Computed values

Within SCAN, tetragonal InTe [#140] is found to have an onset of the high-absorption region (α ≥ 10/μm) of 1.815 eV, a reflectance at 589 nm of 44.32 %, an index of refraction n for 589 nm light of 4.743, an extinction coefficient k at 589 nm of 1.046, an index of refraction n for 193 nm light of 1.014 and an extinction coefficient k at 193 nm of 2.199.

Within sX-LDA, Y$_{3}$AsS$_{3}$ [#8] (on the lattice of In3AsS3) is found to have an onset of the high-absorption region (α ≥ 10/μm) of 2.348 eV, a reflectance at 589 nm of 25.09 %, an index of refraction n for 589 nm light of 3.002, an extinction coefficient k at 589 nm of 0.119, an index of refraction n for 193 nm light of 1.794 and an extinction coefficient k at 193 nm of 1.669.

MgAsP [#21] (+1.5% shear strain between [001] and [010]) was studied in HSE06, where its onset of the high-absorption region (α ≥ 10/μm) equals 2.810 eV, its reflectance at 589 nm equals 28.33 %, its index of refraction n for 589 nm light equals 3.273, its extinction coefficient k at 589 nm equals 0.088, its index of refraction n for 193 nm light equals 1.946 and its extinction coefficient k at 193 nm equals 2.340.

Within TPSSh, ordered KAlSe$_{1.5}$S$_{0.5}$ [#6] (on the lattice of Rb2Al2Se3S) is found to have an onset of the high-absorption region (α ≥ 10/μm) of 4.794 eV, a reflectance at 589 nm of 11.03 %, an index of refraction n for 589 nm light of 1.995, an extinction coefficient k at 589 nm of 0.000, an index of refraction n for 193 nm light of 2.603 and an extinction coefficient k at 193 nm of 1.236.

HfSiC$_{2}$ [#160] (+0.75% uniaxial strain along [0001]) was studied in HSE06, where its onset of the high-absorption region (α ≥ 10/μm) equals 2.351 eV, its reflectance at 589 nm equals 31.00 %, its index of refraction n for 589 nm light equals 3.496, its extinction coefficient k at 589 nm equals 0.228, its index of refraction n for 193 nm light equals 2.344 and its extinction coefficient k at 193 nm equals 1.722.

Within LC-ωPBE, AuC$_{6}$F$_{5}$ [#63] is found to have an onset of the high-absorption region (α ≥ 10/μm) of 8.682 eV, a reflectance at 589 nm of 5.471 %, an index of refraction n for 589 nm light of 1.611, an extinction coefficient k at 589 nm of 0.000, an index of refraction n for 193 nm light of 1.768 and an extinction coefficient k at 193 nm of 0.000.

ordered AlSb$_{0.5}$P$_{0.5}$ [#122] was studied in r²SCAN, where its onset of the high-absorption region (α ≥ 10/μm) equals 2.651 eV, its reflectance at 589 nm equals 30.59 %, its index of refraction n for 589 nm light equals 3.465, its extinction coefficient k at 589 nm equals 0.186, its index of refraction n for 193 nm light equals 1.283 and its extinction coefficient k at 193 nm equals 2.528.

ZnPb$_{2}$Ge$_{2}$O$_{7}$ [#113] (at 3 GPa) was studied in r²SCAN, where its onset of the high-absorption region (α ≥ 10/μm) equals 4.188 eV, its reflectance at 589 nm equals 12.77 %, its index of refraction n for 589 nm light equals 2.112, its extinction coefficient k at 589 nm equals 0.000, its index of refraction n for 193 nm light equals 1.935 and its extinction coefficient k at 193 nm equals 1.211.

Within TASK, CdBa$_{2}$Se$_{2}$F$_{2}$ [#115] is found to have an onset of the high-absorption region (α ≥ 10/μm) of 4.300 eV, a reflectance at 589 nm of 11.87 %, an index of refraction n for 589 nm light of 2.051, an extinction coefficient k at 589 nm of 0.000, an index of refraction n for 193 nm light of 2.063 and an extinction coefficient k at 193 nm of 0.970.

ZrGa$_{2}$O$_{5}$ [#63] was studied in HSE06, where its onset of the high-absorption region (α ≥ 10/μm) equals 6.204 eV, its reflectance at 589 nm equals 9.855 %, its index of refraction n for 589 nm light equals 1.915, its extinction coefficient k at 589 nm equals 0.000, its index of refraction n for 193 nm light equals 2.593 and its extinction coefficient k at 193 nm equals 0.219.

HgCu$_{2}$SiS$_{4}$ [#121] was studied in HSE06, where its onset of the high-absorption region (α ≥ 10/μm) equals 2.969 eV, its reflectance at 589 nm equals 21.83 %, its index of refraction n for 589 nm light equals 2.749, its extinction coefficient k at 589 nm equals 0.112, its index of refraction n for 193 nm light equals 2.140 and its extinction coefficient k at 193 nm equals 1.335.

tetragonal BiOBr [#129] (-1.5% biaxial strain in the (001) plane) was studied in LDA, where its onset of the high-absorption region (α ≥ 10/μm) equals 3.397 eV, its reflectance at 589 nm equals 23.42 %, its index of refraction n for 589 nm light equals 2.876, its extinction coefficient k at 589 nm equals 0.000, its index of refraction n for 193 nm light equals 1.564 and its extinction coefficient k at 193 nm equals 2.129. As measured, BiOBr (layered BiOBr, P4/nmm) has a refractive index of 2.2 (nanostructure, at 1550 nm, in the basal plane, spectral ellipsometry).

Within DD-RSH-CAM, Ge$_{2}$O$_{3}$H$_{2}$ [#148] is found to have an onset of the high-absorption region (α ≥ 10/μm) of 9.394 eV, a reflectance at 589 nm of 4.670 %, an index of refraction n for 589 nm light of 1.551, an extinction coefficient k at 589 nm of 0.000, an index of refraction n for 193 nm light of 1.661 and an extinction coefficient k at 193 nm of 0.000.

Sr3MoO6 [C2/m] (at 5 GPa) was studied in GGA-PBEsol, where its onset of the high-absorption region (α ≥ 10/μm) equals 2.896 eV, its reflectance at 589 nm equals 17.46 %, its index of refraction n for 589 nm light equals 2.436, its extinction coefficient k at 589 nm equals 0.000, its index of refraction n for 193 nm light equals 2.339 and its extinction coefficient k at 193 nm equals 0.248.

NaCsPo [#129] was studied in r²SCAN, where its onset of the high-absorption region (α ≥ 10/μm) equals 3.018 eV, its reflectance at 589 nm equals 18.65 %, its index of refraction n for 589 nm light equals 2.514, its extinction coefficient k at 589 nm equals 0.116, its index of refraction n for 193 nm light equals 1.151 and its extinction coefficient k at 193 nm equals 1.332.

Within LDA, HgBrI [Cmc21] is found to have an onset of the high-absorption region (α ≥ 10/μm) of 2.372 eV, a reflectance at 589 nm of 26.72 %, an index of refraction n for 589 nm light of 3.132, an extinction coefficient k at 589 nm of 0.149, an index of refraction n for 193 nm light of 1.793 and an extinction coefficient k at 193 nm of 1.821.